We ran HSE06 hybrid DFT on Hg₃BeS₄ [I4̄2m] ((001) plane strained biaxially by -0.5%) and found that its strain along the (001) plane normal is 0.651 %.
When RhSi₂ [I4/mcm] is calculated with DFT (PBEsol), the mean density of states in a window of roughly ±0.4 eV centred on EF is 0.317 states/eV per atom and the maximum zone-centre vibrational frequency of the computational cell is 440.4 cm-1.
When HgGeF6 [R-3] is calculated with r2SCANh+SOC, the computed minimum vertical band gap is 4.368 eV.
We ran HSE06 hybrid DFT on CdSiCl₆ [R3̄] and found that its average electron effective mass is 0.48 m₀.
We ran r2SCAN meta-GGA on In2SeI4 [I4/mmm] and found that its atomic volume is 41.5 Å3/atom.
When Sn₂Ca [P3̄m1] is calculated with SOGGA, the atomic volume is 29.0 Å3/atom.
We ran HISS on AlLuSi [Cmcm] and found that its computed VBM–CBM gap is 0.00 eV.
We ran CHGNet 0.3.0 (machine-learned potential) on cubic FeLaO₃ and found that its atomic volume is 12.4 Å3/atom. When FeLaO3 (Pnma) is measured, the volume is 12.10 Å³/atom (50 K, diffraction).
We ran r2SCAN meta-GGA on SnGeSi₂O₈ [Immm] and found that its atomic volume is 9.2 Å3/atom.
We ran DFT (PBEsol) on Mg₃BeTe₂S₂ [Cm] and found that its harmonic average of the effective mass of holes over crystal directions is 0.583 m₀, its G_VRH is 17.79 GPa, its Young's modulus E in the Hill approximation is 47.71 GPa, its maximum zone-centre vibrational frequency of the computational cell is 468.3 cm-1, its excess enthalpy over a mechanical mixture of Cm BeMg₃Te₄ and Cm BeMg₃S₄ is 59.46 meV per atom and its Poisson's ratio (Hill) is 0.341.
We ran rSCAN on Li₂GeSe₃ [Imm2] ((001) plane strained biaxially by +2%) and found that its atomic volume is 24.0 Å3/atom.
When zinc-blende Si₀.₅Ge₀.₅ ([110] axis strained uniaxially by +1.5%) is calculated with Tersoff (force field) (remark: without LO-TO splitting), the maximum zone-center phonon frequency (no LO-TO splitting) is 445 cm-1. Experimentally, Si0.5Ge0.5 (diamond-type random alloy, Fd-3m) has a highest zone-centre phonon of 490 cm⁻¹ (film, 300 K, Raman scattering).
When ordered Hg₀.₅Zn₀.₅S [Pna2₁] ((001) plane strained biaxially by +2%) is calculated with HSE06 hybrid DFT, the atomic volume is 23.3 Å3/atom.
We ran DFT-LDA on TaNb2Mn [Immm] and found that its atomic volume is 15.5 Å3/atom.
We ran HSE06 hybrid DFT on VTaNb [Imma] (sheared by +4.5% between the [100] and [001] axes) and found that its mean density of states in a window of roughly ±0.2 eV centred on EF is 0.866 states/eV per atom, its E_strained − E_unstrained is 4.422 meV per atom and its shear stress is 2.031 GPa.
When Pt₂Ta [Cmcm] is calculated with SevenNet-0 (machine-learned potential), the atomic volume is 16.5 Å3/atom. In experiments on Pt2Ta (Cmcm), the volume is 15.90 Å³/atom (diffraction).